Computed values

Formula & Space group & System & Theory & Remark & Energy of formation [eV/atom] & measured \\
\hline
AlGaMgS3Se & No. 8 & - & WC & doubtful: it includes the strain energy of another functional's geometry & -0.99 & - \\
Cu2GeTe3 & No. 44 & - & PBEsol & - & -0.06 & Cu2GeTe3 (phase not stated): formation enthalpy = -92 kJ/mol (298 K, EMF) \\
NbCrCN & No. 123 & - & PBEsol & - & -0.56 & - \\
Rb2SnPbAsBi & No. 156 & P3m1 ordering, 50% unlike pairs & HSE06 & - & -0.32 & - \\
Tl3ClBr2 & No. 164 & - & HSE06 & - & -1.01 & - \\
MgIr2Sc4 & No. 166 & - & PBEsol & - & -0.63 & - \\
Ga7P6Sb & No. 160 & - & optB88-vdW & doubtful: it includes the strain energy of another functional's geometry & -0.33 & - \\
Cr3AlB4 & Pmmm & - & LDA & doubtful: it includes the strain energy of another functional's geometry & -0.49 & - \\
ordered In0.5Al1.5NP & No. 156 & - & PBEsol & - & -0.45 & - \\
InPd & No. 12 & - & SCAN+rVV10 & - & -0.56 & InPd (Pm-3m): formation enthalpy = -122.8 kJ/mol (powder, 320 K, liquid-tin solution calorimetry) \\
C18H16Se2 & No. 14 & - & r2SCAN & doubtful: it includes the strain energy of another functional's geometry & -0.06 & - \\
C5H6N2O5 & No. 2 & - & rVV10 & - & -0.74 & - \\
CdNa2Cl4 & No. 12 & - & HSE06 & doubtful: it includes the strain energy of another functional's geometry & -1.56 & - \\
BiLi5O5 & No. 12 & - & AM05 & doubtful: it includes the strain energy of another functional's geometry & -1.61 & - \\
NiY5Se4 & No. 87 & - & LDA & doubtful: it includes the strain energy of another functional's geometry & -1.62 & - \\
Hf4Mn2Fe3Co3 & P-1 & - & r2SCAN & doubtful: it includes the strain energy of another functional's geometry & -0.24 & - \\